Calculated properties

According to HSE06 hybrid DFT, monoclinic AsGa₃In₃Sb₅ (space group Pm) has a theoretical E_gap of 0.39 eV.
At the r2SCAN meta-GGA level, Mo6MnFeAl4C4 (space group Cm) (+1.6% uniaxial strain along [010]) shows a theoretical E_gap of 0.00 eV.
At the vdW-DF3-opt2 level, orthorhombic Al₃Cu₂HfNiSc₂ (space group Amm2) shows a theoretical E_gap of 0.00 eV.
At the DFT-LDA level, C4H10 (space group P21/c) (-2.4% biaxial strain in the (001) plane) shows a theoretical E_gap of 6.50 eV.
At the r2SCAN meta-GGA level, Na2BaSiSe4 (space group I-42m) shows a theoretical E_gap of 2.67 eV.
According to TASK, trigonal HfNbPtS₆ (space group P3m1) (-4.5% (0001) biaxial strain, out-of-plane dimension fixed) has a theoretical E_gap of 0.00 eV.
According to LDA+SOC, Ti2CoAl5 (space group P4/mmm) (at 1.5 GPa) has a theoretical E_gap of 0.00 eV.
At the HSE06 hybrid DFT level, beta-tin Si (space group I41/amd) shows a theoretical E_gap of 0.00 eV. In experiments on Si (Fd-3m), the band gap is 1.09 eV (300 K, thermal gap).
At the HSE06 hybrid DFT level, MgZn2Cl6 (space group C2/m) shows a theoretical E_gap of 5.94 eV.
At the LDA (VWN) level, tetragonal Mn₂P₂Ta (space group I4/mmm) (in the unit cell of ZrMn₂P₂) shows a theoretical E_gap of 0.00 eV.
At the DFT-LDA level, tetragonal Ca₂Ge₃MgPt₄ (space group P-4m2) ((110) plane strained biaxially by -3%) shows a theoretical E_gap of 0.00 eV.
According to HSE06@PBE, monoclinic MgO₂Zn (space group C2/m) has a theoretical E_gap of 4.04 eV. Experimentally, MgO2Zn (alloy, P63mc) has a band gap of 4.5 eV (film).